DFT results

Formula  Symmetry  System  Method  Result  observed
Cs₂Cd₃S₆  C2/c  -  HSE06  calculated smallest direct gap 2.84 eV; calculated E_gap with SO coupling 2.84 eV  -
(CH₃Cl)₂(Cl₂)  P1̄  -  HSE06  calculated smallest direct gap 4.29 eV  -
Ge₂O(BO₃)₂  C2  -  HSE06  calculated smallest direct gap 6.52 eV  -
Y₂Mn₂Te₅  P6₃/mmc  -  r2SCAN+rVV10  calculated smallest direct gap 0.96 eV  -
Bi₂ZnFeTe₅  P1̄  -  r2SCAN+rVV10  calculated smallest direct gap 0.58 eV  -
MgZn₂Ga₂P₄  R3m  no spin  r2SCAN+rVV10  calculated smallest direct gap 1.47 eV  -
Li2CaB6Te2  Aea2  -  HSE06  calculated smallest direct gap 0.68 eV  -
YMnSiO₅  C2/c  -  HSE06  calculated smallest direct gap 3.73 eV  -
Ti₂TcO₆  Pnnm  -  HSE06  calculated smallest direct gap 2.76 eV; mass density 5.08 g/cc; energy relative to the most stable decomposition products 24 meV/atom  -
Y₂Be₂ZrO₇  P4̄2₁m  -  HSE06  calculated smallest direct gap 5.88 eV; calculated E_gap with SO coupling 5.69 eV  -
PNTe  P6̄2m  -  r2SCAN+rVV10  calculated smallest direct gap 0.25 eV  -
Bi2MgHfO8  Imm2  -  HSE06  calculated smallest direct gap 1.21 eV  -
Mg₃TaO₅  Cm  -  r2SCAN  calculated smallest direct gap 1.83 eV  -
Ruddlesden-Popper Ba₂ZrO₄  I4/mmm  -  HSE06  calculated smallest direct gap 4.79 eV; calculated E_gap with SO coupling 4.60 eV  -
CsAu  P63/mmc  -  HSE06  calculated smallest direct gap 3.25 eV; calculated E_gap with SO coupling 3.14 eV  CsAu (Pm-3m): band gap 2.5 eV
ScVMoO7  P21/c  -  r2SCAN+rVV10  calculated smallest direct gap 3.32 eV  -
MgCr₂Te₄  Fd3̄m  -  HSE06+D3  calculated smallest direct gap 1.38 eV; mass density 5.76 g/cc; energy relative to the most stable decomposition products 39 meV/atom  -
PbGe₂O₆  P321  -  HSE06  calculated smallest direct gap 1.88 eV  -
Sr₂Y₂Se₅  Cmcm  -  r2SCAN  calculated smallest direct gap 1.95 eV  -
ZnAl₂TaS₆  P1̄  -  r2SCAN+rVV10  calculated smallest direct gap 0.80 eV  -
NiFeHTeO6  Pc  -  r2SCAN+U  calculated smallest direct gap 2.37 eV  -
CoSnWO6  P2/c  -  r2SCAN+U+rVV10  calculated smallest direct gap 2.23 eV  -
Li₂GeIrO₆  Pnn2  -  HSE06  calculated smallest direct gap 1.96 eV; mass density 6.35 g/cc; energy relative to the most stable decomposition products 102 meV/atom  -
SrH2  P4/nmm  -  r2SCAN  calculated smallest direct gap 4.26 eV  -
HfSnN2  R3m  -  r2SCAN  calculated smallest direct gap 1.93 eV  -
Bi₂O₃  P6₂  -  r2SCAN  calculated smallest direct gap 2.69 eV  Bi2O3 (β, tetragonal, P-421c): band gap 2.58 eV
TiTaO₄  I4₁md  -  r2SCAN+U  calculated smallest direct gap 1.27 eV  -
MgBe₁₀C₄N₂  R3̄m  -  HSE06  calculated smallest direct gap 4.55 eV  -
Fe₃GaO₆  R3̄m  -  r2SCAN+U  calculated smallest direct gap 1.82 eV  -
NiIn₃O₆  Ibca  -  r2SCAN+U  calculated smallest direct gap 0.75 eV  -
Ag₂ScSbO₅  P3  -  r2SCAN+rVV10  calculated smallest direct gap 0.48 eV  -
ZnGaPO  P21  -  r2SCAN+rVV10  calculated smallest direct gap 0.19 eV  -